Computed values

Compound & Space group & System & Functional & Remark & Electron affinity [eV] & expt. \\
\hline
SiO2 & Cc & (010) surface, 13.2 Å film & DFT-PBE & - & 4.99 & SiO2 (amorphous): electron affinity 0.9 eV (298 K) \\
MgCd3S2Se2 & Cm & (010) surface, 4.2 Å film & DFT-PBE & - & 3.50 & - \\
GaAl2P3 & Imm2 & (100) surface, 5.8 Å film & DFT-PBEsol & - & 5.21 & - \\
LiGaO₂ (lithium gallate) & #141 & (0 0 1) slab, 4.3 Å thick film & DFT-r2SCAN & - & 4.50 & - \\
ordered Hf₀.₂Zr₀.₈O₂ & #87 & (1 0 1) slab, 8.5 Å thick film & DFT-PBE & - & 2.65 & - \\
MgZnSSe & #156 & (112̄0) slab, 8.1 Å thick film & RPBE+D3 & - & 3.39 & - \\
W₂MoS₆ & - & neutral S vacancy defect (next to 2 Mo and 1 W) in a sheet, simulation box of 27 atoms & DFT-PBEsol & - & 4.69 & - \\
ordered Sn₀.₅Ge₀.₅S & #26 & freestanding sheet, layer number N = 1 & rVV10 & doubtful & 3.25 & - \\
Nb₂O₅ (niobium pentoxide) & #59 & (0 1 0) slab, 6.5 Å thick film & DFT-PBE & - & 3.87 & Nb2O5 (phase not stated): electron affinity 4.25 eV (from conduction band minimum versus vacuum) \\
CsRbAu₂Se₂ & - & slab cut parallel to the (010) plane, ≈11-Å-thick layer, indices in the ordered crystal's lattice basis & HSE06@PBE & - & 2.24 & - \\
InScN2 & Pna21 & (010) surface, 10.6 Å film & RPBE & - & 2.29 & - \\
HgZnSeTe & #156 & (112̄0) slab, 8.5 Å thick film & DFT-HSE06 & - & 3.81 & - \\
r-BN & R3m & sheet, 2 layers & DFT (LDA) & doubtful & 1.67 & BN (cubic, F-43m): electron affinity -0.3 eV \\
rock-salt sodium chloride & #225 & (0 0 1) slab, 11.2 Å thick film & DFT-PBE & - & 1.75 & NaCl (Fm-3m): electron affinity 0.8 eV (published photoelectric threshold minus luminescence-excitation gap) \\
orthorhombic zinc germanium nitride & #33 & (1 0 0) slab, 5.5 Å thick film & PBE+D3 & - & 3.83 & - \\
ordered InP₀.₅As₀.₅ & #198 & (0 0 1) slab, 3.7 Å thick film & DFT-r2SCAN & - & 3.57 & - \\
Cd3SeTe2 & I-4m2 & (100) surface, 9.0 Å film & DFT-PBEsol & - & 4.06 & - \\
MnBiSbTe₄ & #160 & freestanding sheet, thickness of 2 layers & DFT (LDA) & doubtful & 4.19 & - \\
TiO₂ (titanium dioxide) & #62 & (0 1 0) slab, 5.6 Å thick film & DFT-HSE06 & - & 3.84 & TiO2 (rutile, P42/mnm): electron affinity 3.9 eV (approximate) \\
AgAuTe & #63 & (1 0 0) slab, 4.4 Å thick film & DFT-PBEsol & - & 3.52 & - \\
trirutile-type MgBi₂O₆ & - & (1 0 0) slab, 4.9 Å thick film & DFT (LDA) & - & 7.30 & - \\
Na₂S (sodium sulfide) & #62 & (0 0 1) slab, 16.6 Å thick film & DFT-PBEsol & - & 2.01 & - \\
BiInAsSb & #160 & (112̄0) slab, 4.1 Å thick film & DFT-PBE & - & 4.08 & - \\
Mo3S4Se2 & Cm & sheet, 2 layers & r²SCAN+D3(BJ)-ATM & doubtful & 4.93 & - \\